Computed values

Hf2S3Se, sheet
functional: WC
m$_{h}$* (harmonic average over directions): 0.213 m0

copper dichloride (CuCl$_{2}$), 2D sheet, uniaxially strained in-plane by -3%, normal to a shortest lattice vector
functional: SevenNet-0 (machine-learned potential)
E$_{strain}$: 0.888 meV per atom
2D uniaxial stress σ (positive in tension): -0.243 N/m

Pt2PdNiSi4 in Pm, +1.5% biaxial strain in the (001) plane
functional: PBEsol
electronic density of states near the Fermi level (within about 0.2 eV): 0.248 states/eV per atom
E$_{strain}$: 5.157 meV per atom
avg. in-plane stress (+ = tension): 3.945 GPa

Ni$_{6}$MgAlC$_{2}$ in P4/mmm
functional: PET-MAD-S 1.6 (machine-learned potential)
volume per atom: 10.7 Å³/atom

KInCu$_{2}$O$_{4}$ in Amm2
functional: LDA
remark: doubtful: the cells may be in different spin or electronic states, so their differences needn't come from the stated change
volume per atom: 12.4 Å³/atom

Nb$_{2}$AsP in Pc, (001)-plane biaxial strain: +3%
functional: MACE-MPA-0 (machine-learned potential)
volume per atom: 17.0 Å³/atom

Al3P2As in C2221
functional: GFN1-xTB (tight binding)
volume per atom: 21.4 Å³/atom

Al$_{4}$Sb$_{3}$P in P$\bar{4}$3m, +2% strain applied along the [111] axis
functional: MACE-MPA-0 (machine-learned potential)
volume per atom: 27.5 Å³/atom

K$_{2}$AgCoF$_{6}$ in Fm$\bar{3}$m
functional: PBEsol
spin polarization around the Fermi energy: -71.10 %
largest local magnetic moment (spin contribution): 2.529 μ_B

MoS2, sheet, +2% biaxial strain in its plane
functional: PBEsol
workfunction: 5.82 eV

AuZn$_{3}$B in P6/mmm, under 6 GPa pressure
functional: PBE
a-axis lattice constant: 5.188 Å
lattice constant c: 5.721 Å
density: 10.06 g/cm³
nearest-neighbor distance averaged over all atoms: 2.314 Å
mean radius of the first coordination shell around the gold site: 2.958 Å

Ga$_{3}$Zn in Pm$\bar{3}$m
functional: PBEsol
electronic density of states near the Fermi level (within about 0.2 eV): 0.317 states/eV per atom
average Fermi velocity: 15.45 10⁵ m/s

trigonal Te in P3121
functional: MACE-MPA-0+D3(BJ) (machine-learned potential)
remark: doubtful: it relaxed to a cell whose proportions differ from the given one's by over 8%
volume per atom: 30.8 Å³/atom
expt.: volume = 34.00 Å³/atom (diffraction)

MnFePd3Ni3 in P-4m2, +1% uniaxial strain along [110], other dimensions held
functional: PBE
nearest-neighbor distance averaged over all atoms: 2.629 Å
shortest Ni nearest-neighbour distance: 2.622 Å
d$_{max}$ from Ni to its first coordination shell: 2.684 Å

Ge$_{7}$C in P$\bar{4}$3m
functional: PBEsol
bulk modulus K: 75 GPa

Ge$_{2}$Sc$_{2}$STe$_{4}$ in Cm
functional: HSE03
calculated band gap E$_{g}$: 1.30 eV

lanthanum aluminium oxide (LaAlO$_{3}$) in I4/mcm
functional: HSEsol
calculated band gap E$_{g}$: 4.87 eV
expt.: LaAlO3 (perovskite): band gap = 5.6 eV (d-state bandgap)

PtSiCSn in P3m1
functional: rev-vdW-DF2
electronic density of states near the Fermi level (within about 0.2 eV): 0.295 states/eV per atom

InSbSe$_{2}$ in I4/mcm
functional: LDA
remark: doubtful
electronic density of states near the Fermi level (within about 0.2 eV): 0.200 states/eV per atom

CdSiSbCl in P3m1
functional: LDA
electronic density of states near the Fermi level (within about 0.2 eV): 0.504 states/eV per atom

ScNbH$_{2}$ in Pmmm
functional: PBEsol
wavenumber of the lowest-lying optical phonon at the Brillouin zone centre (negative if imaginary): 146.7 cm^-1

CaPbRu$_{2}$O$_{6}$ in I$\bar{4}$2m
functional: SevenNet-l3i5 (machine-learned potential)
wavenumber of the lowest-lying optical phonon at the Brillouin zone centre (negative if imaginary): -133.9 cm^-1

In$_{3}$GaSe$_{4}$ in P3m1, -0.5% strain applied along the [0001] axis
functional: PBE+D3(BJ)
remark: doubtful: the gap is so narrow that the bands may be inverted
electron effective mass m*: 0.07 m0

rock-salt TiN in Fm-3m, -1.5% uniaxial strain along [001]
functional: PBEsol
electronic density of states near the Fermi level (within about 0.2 eV): 0.396 states/eV per atom
average Fermi velocity: 7.430 10⁵ m/s
E$_{strain}$: 4.422 meV per atom
uniaxial tensile stress (negative in compression): -10.23 GPa

ZrTi$_{5}$N$_{6}$ in C2/m
functional: PBE
electronic density of states near the Fermi level (within about 0.4 eV): 0.426 states/eV per atom
Hill-averaged shear modulus G$_{H}$: 174.2 GPa
Hill-averaged Young's modulus: 429.5 GPa

Ni$_{4}$MnCu$_{3}$ in I4/mmm, +1.5% biaxial (001) strain at constant perpendicular cell length
functional: PBE
net magnetic moment μ: 0.61 Bohr magnetons per atom

tetragonal tungsten silicide in I4/mmm, (100)-plane biaxial strain: -2.25%
functional: PBE
volume per atom: 13.3 Å³/atom
expt.: unstrained WSi2 (I4/mmm): volume = 13.48 Å³/atom (diffraction)

La$_{2}$Mn$_{2}$O$_{7}$ in Fd$\bar{3}$m
functional: SevenNet-l3i5 (machine-learned potential)
wavenumber of the lowest-lying optical phonon at the Brillouin zone centre (negative if imaginary): 35.13 cm^-1

r-boron nitride in R3m
functional: GFN1-xTB (tight binding)
calculated smallest direct gap: 4.038 eV
expt.: BN (hexagonal (layered), P63/mmc): smallest direct gap = 6.42 eV (film, 300 K, photocurrent excitation spectroscopy)

Ni$_{3}$Ag$_{3}$Sn$_{2}$ in Pmm2
functional: PBE
formation enthalpy: 0.05 eV/atom

Au3Ag3Sn2 in Pmm2
functional: PBEsol
formation enthalpy: 0.03 eV/atom

VSnS$_{4}$ in P$\bar{3}$m1
functional: PBE+D3(BJ)
density: 4.214 g/cm³
nearest-neighbor distance averaged over all atoms: 2.469 Å
a-axis lattice constant: 3.476 Å
lattice constant c: 22.44 Å
average S-site bond length (3 nearest neighbors): 2.470 Å